DFT results

Compound  Space group  System  Theory  Remark  Result  measured
tetragonal MnPtNi6  P4/mmm, #123  2/2 superlattice  GGA-PBEsol  -  density 11.12 g/cm³; mean distance to the nearest neighbour 2.491 Å; lattice constant a 3.555 Å; lattice constant c 14.23 Å; mean distance from Pt to its 12 nearest neighbours 2.539 Å; mean distance from Mn to its 12 nearest neighbours 2.491 Å  -
orthorhombic SrCaAg  Cmcm, #63  -  r²SCAN  -  density of states within about 0.4 eV of the Fermi level 0.849 states/eV per atom  -
orthorhombic Zr2Ti2Ag  Cmme, #67  2/2 superlattice  r²SCAN+D3(BJ)  -  formation energy 0.0 eV/atom  -
rhombohedral Hf2Au2InGa  R3m, #160  2/2 superlattice  GGA-PBEsol  -  formation energy -0.5 eV/atom  -
YLuH2ClI3  P3m1  1 + 1 superlattice  DFT-LDA  -  volume 23 Å³/atom  -
tetragonal BaAg2As2  I4/mmm, #139  -  r²SCAN  -  volume 24 Å³/atom  volume = 23.02 Å³/atom (295 K, diffraction)
tetragonal YGaGe2  P4/mmm, #123  -  SevenNet-0 (machine-learned potential)  -  formation energy -0.5 eV/atom  -
hexagonal Hf2Ru2SiGe  P-6m2, #187  1/1 superlattice  r²SCAN+SOC  -  volume 16 Å³/atom  -
orthorhombic Co2PtPdCuSi  Pmm2, #25  3/3 superlattice  r²SCAN  -  density of states within about 0.4 eV of the Fermi level 0.575 states/eV per atom; spin polarisation near the Fermi level -44.95 %; largest spin moment on one atom 2.069 μB  -
tetragonal Y2ScGaC  P4/mmm, #123  -  r²SCAN  -  density of states within about 0.4 eV of the Fermi level 0.274 states/eV per atom  -
cubic TaFe4Zn  F-43m, #216  -  GGA-PBEsol  -  formation energy -0.2 eV/atom  -
orthorhombic Mo2SiGe3  Amm2, #38  -  r²SCAN  -  volume 15 Å³/atom  -
Na2NiCuAs2  P-6m2  -  AM05  -  volume 20 Å³/atom  -
MoCoNi3  Cm  -  PBEsol+DMFT  -  largest lasting moment of a d shell in the paramagnet 0.422 μB; largest instantaneous moment of a d shell 1.774 μB; mass enhancement of the quasiparticles 1.567  -
tetragonal MoFePt2  P4/mmm, #123  -  PBEsol+DMFT  -  largest lasting moment of a d shell in the paramagnet 2.584 μB; largest instantaneous moment of a d shell 2.799 μB  -
orthorhombic ScHf2P  Cmcm, #63  -  HSE  -  density of states within about 0.4 eV of the Fermi level 0.609 states/eV per atom  -
VCrB2  Amm2  1 + 1 superlattice  r²SCAN  -  density of states within about 0.4 eV of the Fermi level 0.497 states/eV per atom  -
cubic FeCoRuGe  F-43m, #216  1/1 superlattice  PET-OMat-S (machine-learned potential)  -  formation energy -0.1 eV/atom  -
CoNiFeCu  Pmn21  2 + 2 superlattice  r²SCAN  doubtful: it includes the strain energy of another functional's geometry  formation energy 0.1 eV/atom  -
rhombohedral Ti2Pd3Pt3  R-3m, #166  2/2 superlattice  GGA-PBEsol  -  theoretical band gap 0.0 eV  -
monoclinic Ti2Co2SiGe  P2_1/m, #11  2/2 superlattice  DFT-LDA  -  density of states within about 0.4 eV of the Fermi level 0.776 states/eV per atom  -
Ti2AlO  P63/mmc  -  BEEF-vdW  -  volume 13 Å³/atom  -
cubic TiGaRuIr  F-43m, #216  1/1 superlattice  r²SCAN  -  formation energy -0.9 eV/atom  -
MoW  P4/nmm  2 + 2 superlattice  TPSS  -  density of states within about 0.4 eV of the Fermi level 0.580 states/eV per atom  -
fluorite-type CuAl2  -  -  GGA-PBEsol  -  density of states within about 0.4 eV of the Fermi level 0.282 states/eV per atom  -
hexagonal Co10CuPd  P-6m2, #187  2/2 superlattice  EAM (force field)  -  volume 12 Å³/atom  -
GaTeSiAs  -  two-dimensional (2D) nanosheet, 180°-twisted bilayer, Te-on-Si stacking  BEEF-vdW  doubtful  ionization potential 5.6 eV  -
monoclinic Ba6S5  C2/m, #12  -  PET-OMAD-S (machine-learned potential)  -  bulk modulus 36 GPa  -
tetragonal KNaTe  P4/nmm, #129  -  r²SCAN  doubtful  hole mass (harmonic mean over directions) 0.807 m_e  -
MgAl2Se4  I-4  -  HSE06+BSE  -  refractive index at 589 nm with excitons 2.560  -
monoclinic Sr4BiSbBr2  P2_1/m, #11  2/2 superlattice  HSE  -  volume 38 Å³/atom  -
tetragonal AgPN2  I-42d, #122  -  PET-OMat-S+D3(BJ) (machine-learned potential)  -  formation energy -0.2 eV/atom  -